DFT results

mBEEF predicts that substitutional sulfur on the arsenic site in tetragonal In₄P₂AsSb (I-42m, tetragonal) (substitution level 1/4) has a substitutional energy of 0.2 eV.
AM05 predicts that rhombohedral scandium sesquitelluride (R-3c, rhombohedral) (remark: doubtful: it includes the strain energy of another functional's geometry) has a heat of formation of -1.2 eV/atom.
vdW-DF-cx predicts that substitutional iridium on the titanium site in cubic strontium titanium trioxide (Pm-3m, cubic) (substitution level 1/8) has a cell spin magnetic moment of 1 μB and a maximum spin magnetic moment on a single atom of 0.550 μB.
DFT-PBEsol gives trigonal RuCoCu₂Al₆ (P3m1, trigonal) a density of states N(E) averaged over approximately E_F ± 0.4 eV of 0.396 states/eV per atom.
DFT-HSE06 gives the (110) surface of RhNi3Si2 (Pmc21) (9.6 Å film) a computed band gap of 0.0 eV.
DFT-HSE06 predicts that substitutional sulfur on the oxygen site (next to 5 Ca and 1 Mg) in orthorhombic Ca₃MgO₄ (Cmmm, orthorhombic) (substitution level 1/16) has a length of lattice vector a of 6.725 Å, a cell length b of 9.384 Å, a length of lattice vector c of 3.372 Å, an avg. dopant–NN distance (6 neighbors) of 2.530 Å and a relative change in volume per atom of 4.606 %.
DFT-HSE06 gives tetragonal Nb₃Ag₂ (I4/mmm, tetragonal) (remark: doubtful: it includes the strain energy of another functional's geometry) a heat of formation of 0.1 eV/atom.
DFT-r2SCAN predicts that Ag substituting for Au (next to 6 Al) in Sr2Au5Al5 (Pmmm) (1 in 10) has a substitutional energy of 0.7 eV.
SevenNet-0 (machine-learned potential) predicts that a neutral silicon vacancy in cubic potassium hexahydridosilicate (Fm-3m, cubic) (36-atom host supercell, chemical potentials taken from the elemental phases) has a formation energy E_f of 2.6 eV.
DFT-PBEsol predicts that the (001) face of tetragonal HfFeGe (P4/nmm, tetragonal) (12.4 Å thick film) has a surface formation energy of 1.2 J/m².
DFT (LDA) gives substitutional molybdenum on the calcium site in ilmenite-type calcium metastannate (substitution level 1/8) (remark: doubtful: the run may have ended in a false, metastable or unconverged electronic or spin state) a computed largest E_g near the Fermi energy of 2.769 eV and a computed HOMO-LUMO gap of 0.000 eV. Experiment gives undoped CaSnO3 (R-3) a band gap of 4.4 eV (powder, optical absorption).
AM05 predicts that monoclinic Ca₂Sc₂AlSe₆ (C2/m, monoclinic) (remark: doubtful: it includes the strain energy of another functional's geometry) has a heat of formation of -1.6 eV/atom.
DFT-r2SCAN predicts that the (010) face of α-plumbic oxide (Pbcn, orthorhombic) (11.9 Å thick film) has an IP of 7.6 eV.
DFT-PBEsol gives a neutral selenium vacancy (next to 1 Mn) in orthorhombic CsGdMnSe₃ (Cmcm, orthorhombic) (36-atom host supercell, chemical potentials taken from the elemental phases) (remark: not the ground state) a formation energy E_f of 3.3 eV.
Stillinger-Weber (force field) gives monoclinic Cd₈SeSTe₆ (Pm, monoclinic) an average volume per atom of 32 Å³ per atom.
MACE-MPA-0 (machine-learned potential) predicts that a neutral germanium vacancy (site 2 of 2) in monoclinic SnGe₂Si₃N₈ (Pm, monoclinic) (28-atom host supercell, chemical potentials taken from the elemental phases) has a formation energy E_f of 8.0 eV.
DFT (LDA) gives monoclinic KLiMgO₂ (C2/m, monoclinic) (remark: doubtful: it includes the strain energy of another functional's geometry) a heat of formation of -2.2 eV/atom.
DFT-PBEsol predicts that substitutional rhenium on the tantalum site in monoclinic gadolinium orthotantalate (P2/c, monoclinic) (substitution level 1/4) has a cell spin magnetic moment of 30 μB and a maximum spin magnetic moment on a single atom of 6.889 μB.
DFT (LDA) predicts that tetragonal BaRuRhP₂ (I-4m2, tetragonal) has a density of states N(E) averaged over approximately E_F ± 0.4 eV of 0.415 states/eV per atom.
HSE12s predicts that substitutional indium on the thallium site in monoclinic Tl₂PdHgCl₆ (C2/m, monoclinic) (substitution level 1/6) has a computed largest E_g near the Fermi energy of 2.458 eV and a computed HOMO-LUMO gap of 2.458 eV.
r2SCAN+D3(BJ) predicts that a neutral Te vacancy in Ti2SbTe2 (R-3m) (35-atom cell) has a density of states N(E) averaged over approximately E_F ± 0.4 eV of 0.807 states/eV per atom.
HSE12s gives tetragonal Ca₂AuGa (P4/mmm, tetragonal) a density of states N(E) averaged over approximately E_F ± 0.4 eV of 0.481 states/eV per atom.
DFT-r2SCAN predicts that the (10-10) face of hexagonal CaIrSn (P-62m, hexagonal) (12.4 Å thick film) (remark: doubtful) has a density of states N(E) averaged over approximately E_F ± 0.2 eV of 0.428 states/eV per atom.
DFT (LDA) predicts that a (110) film of MgF2 (about 10 Å thick, with Cl for the outermost F) has an electron affinity χ of 4.1 eV.